Computed values

MoRu3 in P3m1 by PBE -> volume 14.3 Å³/atom
SnGe5Te3Se3, sheet by PBE (remark: doubtful) -> ionization energy 4.19 eV
ordered Mg0.5Zn0.5Se in #156 by PBEsol+U -> hole mass (harmonic mean over directions) 0.349 m_e
A15 Nb3Pt in #223 by PET-OMat-S (machine-learned potential) -> volume 17.6 Å³/atom; vs experimental value: volume = 17.16 Å³/atom (diffraction)
AlMo in #65 by PBE -> volume 15.9 Å³/atom
In3GaSe2S2 in P3m1 by PET-OMat-S+D3(BJ) (machine-learned potential) (remark: without LO-TO splitting) -> highest zone-center phonon frequency 282 cm-1
HfZrTi2O8 in C2/m by vdW-DF2 (remark: doubtful) -> hole mass (harmonic mean over directions) 0.938 m_e
LiAgO in #216 by PBE -> computed band gap 0.00 eV
MnCo3 in R-3m, -1.5% biaxial strain in the (0001) plane by revPBE -> density of states within about 0.2 eV of the Fermi level 1.118 states/eV per atom, mean Fermi velocity 2.909 10⁵ m/s, spin polarisation near the Fermi level -39.65 %, largest spin moment on one atom 2.813 μB; vs experimental value: unstrained Co0.75Mn0.25 (alloy, Fm-3m): ordered moment = 0.6 μB (for Co, average moment)
Ge3N4 in #220 by HSE06@PBE -> computed band gap 2.98 eV
TaS2, sheet, under an in-plane biaxial strain of +1% by PBE -> lowest optical phonon at the zone centre (negative if imaginary) 209.5 cm⁻¹
CaMgF4 in Pmn21 by PBE -> volume 11.7 Å³/atom
HgSiN2 in #160 by PBEsol (remark: doubtful) -> density of states within about 0.2 eV of the Fermi level 0.075 states/eV per atom
ordered Hg0.5Zn0.5Se0.25S0.25Te0.5 in #156, +1.5% uniaxial deformation along [0001] by PBEsol -> mean transverse strain -0.420 %
HfSn3S8 in #166 by PBEsol -> computed smallest direct gap 0.713 eV
BaSnZrTiO6 in #216 by LDA -> computed band gap 2.19 eV
H-phase Ti2SC by MACE-MPA-0 (machine-learned potential) -> volume 12.6 Å³/atom; vs experimental value: volume = 12.49 Å³/atom (diffraction)
AgInCuSn in #6, +2.4% equibiaxial strain in (001) by PBEsol -> lattice constant a 5.571 Å, lattice constant b 4.296 Å, lattice constant c 6.478 Å, density 8.675 g/cm³, mean distance to the nearest neighbour 2.722 Å, shortest distance from In to its first shell of neighbours 2.677 Å
Ge2CO6 in #5 by MACE-MPA-0 (machine-learned potential) (remark: without LO-TO splitting) -> highest zone-center phonon frequency 954 cm-1
CsCuI3 in #194 by PBEsol -> density 5.501 g/cm³, mean distance to the nearest neighbour 2.987 Å, lattice constant a 7.719 Å, lattice constant c 6.752 Å, mean distance from the I site to its 2 nearest neighbours 2.769 Å
Bi2RuFeO6 in #146, -2.4% equibiaxial strain in (0001) by MACE-MPA-0 (machine-learned potential) -> volume 12.8 Å³/atom
PtNi3Si4 in #26 by LAK -> density of states within about 0.4 eV of the Fermi level 0.257 states/eV per atom
PbGeO2 in #8 by LDA (remark: doubtful: it includes the strain energy of another functional's geometry) -> formation energy -1.22 eV/atom
AlB3N4 in #12 by LDA (remark: doubtful: it includes the strain energy of another functional's geometry) -> formation energy -1.20 eV/atom